First-principles data

orthorhombic perovskite NbAgO3 (Pbcm) by PBE0 → computed lowest direct bandgap 4.16 eV; vs observed: band gap 2.8 eV (polycrystal, UV-vis absorption)
AlHfAu2 (Fm-3m) by RPBE → unit cell dimension a 6.669 Å; vs observed: a = 6.55 Å (Cu2AlMn type, from two-phase alloy of this nominal composition, X-ray powder diffraction)
HoPO4 (I41/amd) by MS2 → bulk elastic modulus 154 GPa; vs observed: bulk modulus 152 GPa (zircon, single crystal, 300 K, high-pressure single-crystal XRD)
HgCl2 (Pnma), structure from r2SCAN with the rVV10 vdW correction by G0W0@HSE06 → computed lowest direct bandgap 5.52 eV; vs observed: band gap 4.4 eV
CsCl-type CsBr (Pm-3m) by r2SCAN+rVV10 → optical dielectric constant 2.96; vs observed: electronic permittivity 2.78
In2Li2SiSe6 (Cc) by r2SCAN+D3 → formation enthalpy -0.91 eV atom⁻¹
B1 CaSe by PBE0 → computed band-gap energy 3.69 eV; vs observed: band gap 3.85 eV (NaCl type, single crystal, 2 K, indirect, X conduction band to Gamma valence band)
WLi2O4-I by LAK → formation enthalpy -2.51 eV atom⁻¹; vs observed: formation enthalpy -1603 kJ/mol, or -2.373 eV/atom
Y-124 (Cu4YBa2O8) by r2SCAN0 → formation enthalpy -1.94 eV atom⁻¹
GaP, at the r2SCAN geometry by G0W0@PBE → computed band-gap energy 2.26 eV; vs observed: band gap 2.24 eV (sphalerite, 298 K)
Ag by OFR2 → unit cell dimension a 4.066 Å; vs observed: a = 4.08 Å (photographic X-ray diffraction)
monoclinic Cu2GeS3 (Cc) by OFR2 → bulk elastic modulus 82 GPa
L21 GaVCo2 by r2SCAN0 → volume 12.5 Å3/atom; vs observed: volume 12.08 Å³/atom (diffraction)
monoclinic GaTe by PBEsol → volume 29.9 Å3/atom; vs observed: volume 29.94 Å³/atom (diffraction)
SnCu2Tl2S4 (Ibam) by r2SCANh → formation enthalpy -0.45 eV atom⁻¹
YB6 (Pm-3m) by optB86b-vdW → formation enthalpy -0.41 eV atom⁻¹